Calculated properties

* Hf3Si, (111) film, about 7 Å thick: HSE06 computed energy band gap 0.00 eV
* YScAg₄ in Cmmm, neutral Sc on the Ag site (Sc_Ag) (next to 5 Ag, 3 Sc and 2 Y), 36-site supercell: SG4 DOS within ~0.4 eV of E_F 0.558 states/eV per atom
* BaTiNiP₂ in I-4m2, Zn-on-Ni substitution (Zn_Ni), 1/5 substitution: PBEsol+U computed highest occupied to lowest unoccupied eigenvalue gap 0.000 eV
* CoNiCu in P4mm, (110) facet, t_film = 6.9 Å: HISS work function Φ 4.19 eV
* NaCd4P3 in R-3m, (11-20) surface, 6.5 Å film: HSE06 computed energy band gap 0.66 eV [lab value: NaCd4P3 (R-3m): band gap 1.0 eV (nanostructure, diffuse reflectance)]
* SnSSe in P6₃mc, neutral vacant Se site (Va_Se), 24-atom cell, μ_i = μ_i(pure element): r²SCAN-L (remark: doubtful: it includes the strain energy of another functional's geometry) E_f 1.39 eV
* wolframite-type ScTaO₄, (110) facet, t_film = 7.3 Å: HSE06 E_vac − E_VBM 7.72 eV
* CoPd4Al5 in P4/mmm, (110) surface, 4.2 Å film: HISS (remark: doubtful: it includes the strain energy of another functional's geometry) E_surf 1.45 J m⁻²
* Li₃Ba₃SbBi₂ in P-62m: BEEF-vdW reciprocal of the direction-averaged inverse hole effective mass 0.195 m_0
* Pt₃Sb₂ in Ibam: r²SCAN+D3(BJ) atomic volume 19.0 Å3/atom
* BaGa₃Al in I4mm, (100) facet, t_film = 11.4 Å: HSE06 work function Φ 3.49 eV
* Sc₂Se in P6₃/mmc: HSE06 DOS within ~0.2 eV of E_F 1.304 states/eV per atom